HISS gives IrNiIn4 [P4/mmm, tetragonal] an atomic volume of 20.2 Å³/atom. SevenNet-l3i5+D3(BJ) (machine-learned potential) gives BeZnI2Br2 [C2, monoclinic] an atomic volume of 31.1 Å³/atom. In the lab, unstrained CdSe (P63mc) shows a volume of 28.05 Å³/atom (diffraction). r²SCAN gives CdSe [Fm-3m] (+2% biaxial strain in the (001) plane) an atomic volume of 23.6 Å³/atom. r²SCAN predicts that Pb4CdSe2Te3 [R3m, rhombohedral] has an atomic volume of 31.2 Å³/atom.